NaAuF4 (I4/mcm), neutral Au vacancy, 24-atom cell by DFT (LDA) (remark: doubtful) -> net spin moment of the cell 1.002 μB
CoCuAl (F-43m, #216) by SevenNet-l3i5 (machine-learned potential) (remark: without LO-TO splitting) -> top optical phonon 308 cm⁻¹
Li$_{2}$ZrMoO$_{6}$ (R3, #146), W$_{\mathrm{Mo}}$ center, 1 of 4 replaced by optB88-vdW -> calculated widest gap near the Fermi level 3.116 eV, calculated gap between filled and empty levels 3.116 eV
SrAl$_{4}$ (100) (I4/mmm, #139), 8.8-Å-thick slab by DFT (PBEsol) -> work function 3.77 eV [experiment: SrAl4 (body-centred tetragonal, I4/mmm): work function = 3.05 eV (film, (001) face, UPS secondary electron cutoff)]
ZnCdTe2 (P-4m2) by DFT (r2SCAN) -> shear modulus (Hill average) 18.45 GPa, Young's modulus (Hill average) 48.64 GPa, energy of mixing from CdTe and ZnTe in the F-43m structure 12.78 meV/atom, Poisson's ratio (Hill average) 0.318, longitudinal speed of sound in a polycrystal 3.498 km/s, transverse speed of sound in a polycrystal 1.806 km/s
orthorhombic MgSiN$_{2}$ (010) (Pna2$_{1}$, #33), 9.7-Å-thick slab by DFT (PBE) -> electron affinity 2.59 eV
Bi$_{3}$SbSe$_{3}$Te$_{3}$, 2D sheet by revPBE (remark: doubtful) -> ionization potential 5.59 eV
ZrTiSi$_{2}$ (100) (Pmn2$_{1}$, #31), 7.5-Å-thick slab by DFT (PBE) -> surface energy 1.82 J/m²
GeBiSbTe4, sheet by PBE0@PBE (remark: doubtful) -> electron affinity 4.23 eV
CdHg$_{2}$S$_{3}$ (11-20) (P3m1, #156), 6.2-Å-thick slab by DFT (PBE) (remark: doubtful: it includes the strain energy of another functional's geometry) -> surface energy 0.25 J/m²
LaSe, (110) film, about 8 Å thick, with Pb for the outermost La by DFT (PBEsol) -> mean distance to the nearest neighbour 2.961 Å, height between the outermost atoms 6.754 Å, distance from a replaced site to the nearest atom of the rest of the film 3.011 Å
SiC (R-3m), (11-20) surface, 7.7 Å film by DFT (r2SCAN) -> work function 4.95 eV [experiment: SiC (4H, P63mc): work function = 4.5 eV]
TaW$_{2}$Mo (001) (C2/c, #15), 9.0-Å-thick slab by DFT (PBEsol) -> work function 4.74 eV
alpha-Zr (0001), 15.5-Å-thick slab by DFT (PBEsol) -> density of states within about 0.2 eV of the Fermi level 1.338 states/eV per atom
Y$_{2}$PN (P4/mmm, #123) by WC -> bulk modulus 113 GPa
InAlPSb (R3m), (11-20) surface, 4.3 Å film by PBEsol+D3(BJ) -> ionization potential 5.25 eV